First-principles data

* tetragonal PrRbTe4 (P4/nbm): HSE (remark: 4f levels left out) calculated E_gap 0.83 eV
* trigonal Mg3Nb6O11 (P-3m1): DD-r²SCANH with spin-orbit coupling calculated E_gap 1.44 eV
* monoclinic Cl6Cs3Lu (P21/c): HSE calculated E_gap 6.45 eV
* Mn2F5 (C2/m): r²SCAN+U calculated E_gap 0.40 eV
* SrBe2Sb2 (P-3m1): HSE calculated E_gap 0.78 eV
* trigonal S2Si (P3121): HSE calculated E_gap 3.30 eV
* Cs4Hf5O12 (P-3m1): r²SCANh calculated E_gap 5.23 eV
* Bi4Se3S3 (Pmn21): HSE calculated E_gap 1.71 eV
* tetragonal Al2BaMg2N4 (P4/m): GGA-PBE calculated E_gap 2.05 eV
* K2LiAsS4 (I-42m): HSE calculated E_gap 3.20 eV
* TlSrBr3 (Pnma): HSE calculated E_gap 3.85 eV
* defect chalcopyrite CdIn2Te4 (I-4): HSEsol calculated E_gap 1.65 eV; vs observed: band gap 1.27 eV (optical absorption)
* tetragonal CsNbSe4Tl2 (I-42m): HSE calculated E_gap 2.72 eV
* KCuGaF6 (P-421m): HSE06+D3 calculated E_gap 4.67 eV
* monoclinic CuLuSe2 (P21/c): HSE calculated E_gap 1.88 eV
* cubic BeLiP (F-43m): HSE calculated E_gap 1.78 eV